DFT results

1. NiTe [F-43m]: r2SCAN+rVV10 width of the transparency window above the lowest plasmon 0.00 eV, bandwidth of hyperbolic dispersion 0.00 eV, chroma 5, lightness in CIE L*a*b* colour space 84, redness (a*) -2, colour coordinate b* 4
2. rhombohedral Sc$_{2}$B$_{2}$S [R$\bar{3}$m]: r2SCAN meta-GGA volumetric mass density 3.70 g/cm3, E$_{compound}$ − E$_{competing}$ phases 70 meV per atom, density of states at the Fermi energy 0.28 per eV per atom
3. inverse perovskite strontium lithium hydride: r2SCAN+rVV10 orientation-averaged dn/dp 6.86 10⁻³ per GPa, largest stress-optical coefficient 10.62 per TPa, maximum acousto-optic figure of merit M$_{2}$ for longitudinal waves 2.67 10⁻¹⁵ s³/kg, Brillouin figure (n⁷p²/ρv)_max 209 10⁻⁹ m² s/kg
4. Ti2N2IBr [Pmmn]: HSE06 hybrid DFT calculated smallest direct band-gap energy E$_{g}$,dir 0.62 eV
5. tetragonal BeGa$_{2}$Te$_{4}$ [I$\bar{4}$]: DD-r2SCANH with spin-orbit coupling calculated bandgap energy 1.41 eV
6. hexagonal Sc$_{2}$NS [P6$_{3}$/mmc]: r2SCAN+rVV10 V/N 14.2 Å³ per atom
7. tetragonal silver tetraiodomercurate [P$\bar{4}$2m]: r2SCAN meta-GGA net magnetization 0.00 μB per atom
8. tetragonal YCo$_{2}$B$_{2}$ [I4/mmm]: r2SCAN meta-GGA minimum over directions of the r2SCAN phonon-limited resistivity ρ at 300 K 9.57 μΩ·cm, ratio of the largest to the smallest principal resistivity calculated with r2SCAN 1.55, Ziman resistivity ρ$_{e}$-ph at T = 77 K (r²SCAN) 1.11 μΩ·cm, temperature coefficient of the phonon-limited resistivity at 300 K in r2SCAN 0.44 % per K, Drude transport lifetime τ$_{tr}$ at T = 300 K 20.8 fs, unscreened plasma frequency ω$_{p}$ from the r²SCAN functional 4.34 eV
9. tetragonal SrNi$_{2}$P$_{2}$ [I4/mmm]: phonons alone in PBEsol, at 300 K electron mean free path at 300 K 3.7 nm
10. cubic Ba$_{2}$HgBi [Fm$\bar{3}$m]: PBEsol, at 300 K with vibrations finite-temperature volume V at 300 K (DFT-PBEsol, vibrations included) 36.94 Å³ per atom
11. tetragonal NaTlAl$_{2}$Te$_{4}$ [I422]: r2SCAN+rVV10 net magnetization 0.00 μB per atom
12. orthorhombic Lu$_{2}$NiPd [Pmma]: DFT (PBEsol) ΔH$_{f}$ -0.67 eV atom⁻¹
13. Cd3In [Pm-3m]: DFT (PBEsol) ω$_{log}$ 5.5 meV, intrinsic London penetration depth 27 nm, coherence length ξ of the defect-free superconductor 1076 nm, relative width of the superconducting gap distribution on the Fermi surface 28 %, λ⟨ω²⟩ 43 meV²
14. cubic K$_{2}$NiH$_{6}$ [Fm$\bar{3}$m]: r2SCAN+rVV10 net magnetization 0.00 μB per atom
15. molybdomenite (lead selenite): r2SCAN+rVV10 V/N 15.5 Å³ per atom [experiment: volume = 16.00 Å³/atom (diffraction)]
16. hexagonal Hf$_{2}$N$_{2}$Se [P6$_{3}$/mmc]: a calculation of effective masses (r2SCAN on HSE06's structure, without spin-orbit coupling) smallest principal effective mass of holes 0.30 mₑ, m$_{h}$* along the heaviest direction 0.63 mₑ, splitting between the top two valence bands at the VBM 0.22 eV, smallest splitting between the lowest and next conduction bands near the conduction band minimum 0.43 eV, minimum splitting between the top two valence bands near the VBM 0.14 eV, mean m* of the heavier charge carrier (r²SCAN) 0.46 mₑ